Q: What does HSE06 give for Y₂Co₂Cu [Immm] (same cell size and shape as Y₂Ir₂Cu) (remark: doubtful)?
A: The lowest optical phonon frequency at Γ (imaginary shown as negative) is -427.8 cm^-1.

Q: What does PET-OMat-S (machine-learned potential) give for Sc4SiSeS2 [P2/m]?
A: The heat of formation is -1.54 eV atom⁻¹.

Task: estimate the PET-OMAD-S (machine-learned potential) result for SrRhAl₄Si₂ [P4/mmm].
Answer: G_VRH 49.46 GPa, isotropic Young's modulus in the Voigt–Reuss–Hill (VRH) scheme 123.8 GPa, C11 138.3 GPa, C12 50.68 GPa, C13 57.24 GPa and C33 142.4 GPa

Task: estimate the CHGNet 0.3.0 (machine-learned potential) result for SrCuTeF [P4/nmm] (+1.2% uniaxial strain along [100]).
Answer: strain-induced change in total energy 0.386 meV/atom and tension-positive uniaxial stress 0.485 GPa

Q: What does r²SCAN+SOC give for Cu₂Sn [P4/nmm]?
A: The heat of formation is 0.04 eV atom⁻¹.

Q: What does r²SCAN+rVV10 give for CaSn₂Pb₂S₅ [Imm2]?
A: The me* is 0.24 m₀.

Task: estimate the r2SCAN result for La₂CuAl₇ [P4mm].
Answer: mean atomic volume 20.4 Å³ per atom

Task: estimate the MACE-MPA-0 (machine-learned potential) result for YAsO₄ [I4₁/a] (same cell size and shape as ScAsO₄) (remark: without LO-TO splitting).
Answer: top zone-centre optical mode 861 cm^-1
When unstrained YAsO4 (I41/amd) is measured, the highest zone-centre phonon is 888 cm⁻¹ (powder, Raman).

Task: estimate the rev-vdW-DF2 result for Al₂TeSe [R3m].
Answer: K0 26 GPa

Q: What does HSE06 give for YBi3O2S4 [Cm] (remark: doubtful: it includes the strain energy of another functional's geometry)?
A: The mixing energy relative to Bi₂OS₂ and Y₂OS₂ in the Ibam structure is 10.82 meV/atom.

Task: estimate the PBEsol result for MgIr₂ [Fd3̄m].
Answer: K0 212 GPa

Q: What does PBEsol give for Hf₂ZnAl₃ [R3̄m]?
A: The DOS within ~0.2 eV of EF is 0.419 states/eV per atom.

Q: What does HSE06 give for CaIn₄Zn₂ [I4/mmm]?
A: The DOS within ~0.2 eV of EF is 0.279 states/eV per atom.

Q: What does HSE06 give for BaY2O4 [Fd-3m]?
A: The length of lattice vector a is 9.933 Å, the calculated density is 5.139 g/cm^3, the mean NN distance is 2.327 Å and the mean interatomic distance between barium and its 4 nearest neighbouring atoms is 2.502 Å.

Q: What does vdW-DF3-opt1 give for SnGe₅ [Imm2]?
A: The DOS within ~0.2 eV of EF is 0.043 states/eV per atom.

Q: What does LDA give for MgBeZn₂Te₄ [P3m1]?
A: The calculated direct gap Eg,dir is 1.465 eV.

Task: estimate the LDA result for ScVO₄ [Cmcm].
Answer: me* 1.02 m₀

Q: What does PBEsol give for Zr₆CO₂ [P3̄1m]?
A: The DOS within ~0.2 eV of EF is 0.920 states/eV per atom, the G_VRH is 69.12 GPa, the isotropic Young's modulus in the Voigt–Reuss–Hill (VRH) scheme is 182.7 GPa, the C11 is 279.5 GPa, the C12 is 120.4 GPa and the C13 is 112.8 GPa.

Task: estimate the rMS-RPBEl result for A15 W (+2.4% (110) biaxial strain).
Answer: DOS within ~0.2 eV of EF 0.322 states/eV per atom

Task: estimate the SevenNet-l3i5 (machine-learned potential) result for Ba₂CdWO₆ [I4/m] (at 4 GPa).
Answer: mean atomic volume 14.8 Å³ per atom

Q: What does evGW0@r²SCAN give for NaPt₂Te₃ [R3̄m]?
A: The calculated energy band gap is 0.95 eV.

Q: What does LDA give for Ir₂In₃ [P3̄m1]?
A: The DOS within ~0.2 eV of EF is 0.581 states/eV per atom.

Q: What does LDA give for CaTlSeI [R3m]?
A: The C13 is 21.16 GPa, the C33 is 45.95 GPa, the C44 is 16.05 GPa and the Poisson's ratio (Voigt–Reuss–Hill average) is 0.293.

Q: What does N12 give for MnRu₂Al [R3̄m]?
A: The mean atomic volume is 12.8 Å³ per atom.

Task: estimate the PBEsol result for HfNb3CN3 [Amm2].
Answer: heat of formation -1.23 eV atom⁻¹

Q: What does PBEsol give for NaLiSrBr₄ [Cm] (at 2 GPa)?
A: The mean atomic volume is 27.0 Å³ per atom.

Task: estimate the LDA result for SnGeS4 [I-4] (+1.5% biaxial strain in the (100) plane).
Answer: lowest optical phonon frequency at Γ (imaginary shown as negative) 73.90 cm^-1

Q: What does r2SCAN give for Sr2SnGe2 [P2/m]?
A: The mean atomic volume is 28.2 Å³ per atom.

Q: What does B3LYP give for Ga₂AlN₃ [I4̄m2] (at 10 GPa)?
A: The calculated direct gap Eg,dir is 4.573 eV.
In the lab, Ga2AlN3 (alloy, P63mc) shows a band gap of 4.09 eV (film, photoluminescence peak).

Q: What does r2SCAN give for Fe₈Co₂InSn [I4/mmm]?
A: The net magnetic moment μ is 2.11 μ_B/atom.

Q: What does PET-MAD-S 1.6 (machine-learned potential) give for InGa₂AlSb₄ [Pmm2]?
A: The lowest optical phonon frequency at Γ (imaginary shown as negative) is 42.48 cm^-1, the lattice thermal conductivity (κxx + κyy + κzz)/3 at 300 K is 15.23 W/mK and the isotropic average of the lattice thermal conductivity tensor at 300 K in the absence of isotopic disorder is 15.38 W/mK.

Task: estimate the r2SCAN result for ScInBiO2 [I4mm].
Answer: mean atomic volume 18.3 Å³ per atom